Calculated properties

[r²SCAN+SOC] Ga3AlN2As2 (space group Cm), (010) surface, 8.9 Å film: calculated Eg (direct) = 0.541 eV
[HSEsol] (100)-oriented K5AuI4 surface (space group I4/mmm), 9.8 Å film: calculated Eg (direct) = 3.357 eV
[HISS] (110)-oriented Ac2Cu2O5 surface (space group C2/m), 7.8 Å film: calculated Eg (direct) = 2.381 eV
[GGA-PBEsol] Li4CuNCl2 (space group Immm): calculated Eg (direct) = 1.099 eV
[r²SCAN] RhAsTe, (001)-oriented film, about 12 Å thick, with P for the outermost As: calculated Eg (direct) = 0.267 eV
[DFT-LDA] K2PtAs2 (space group Cmcm) (remark: doubtful: the gap is so narrow that the bands may be crossed or inverted): calculated Eg (direct) = 0.095 eV
[HSE] (11-20)-oriented HgIn4As4Se surface (space group R3m), 8.6 Å film: calculated Eg (direct) = 1.508 eV
[HSE] ordered InP0.75Sb0.25, (11-20)-oriented film, about 11 Å thick ({110} on the underlying cubic axes): calculated Eg (direct) = 1.409 eV
[HSE] Cd2ZnSe3 (space group P3m1): calculated Eg (direct) = 1.577 eV [expt.: Cd2ZnSe3 (alloy, P63mc): band gap = 1.99 eV (295 K, photoluminescence)]
[r²SCAN+D3(BJ)] BiSbS2I2 (space group Pmn21): calculated Eg (direct) = 1.988 eV
[HISS] strontium hexafluorotitanate (SrTiF6) (space group Fm-3m), (001) surface, 12.8 Å film: calculated Eg (direct) = 7.911 eV
[HSE03] (100)-oriented Hg3SeTe2 surface (space group I-4m2), 6.8 Å film: calculated Eg (direct) = 1.096 eV
[vdW-DF-cx] tin(II) monofluorophosphate (SnPO3F) (space group P21/c), two-dimensional crystal, 1 layer: calculated Eg (direct) = 3.654 eV
[HSE] ordered Cd0.5Zn0.5S, (110)-oriented film, about 10 Å thick ({21-30} on the underlying hexagonal axes), with Se for the outermost S: calculated Eg (direct) = 2.564 eV
[SCAN+rVV10] (110)-oriented Bi2SeO6 surface (space group Ccce), 10.7 Å film: calculated Eg (direct) = 3.099 eV
[HSE] phosphorus pentabromide (PBr5) (space group Pbcm): calculated Eg (direct) = 2.745 eV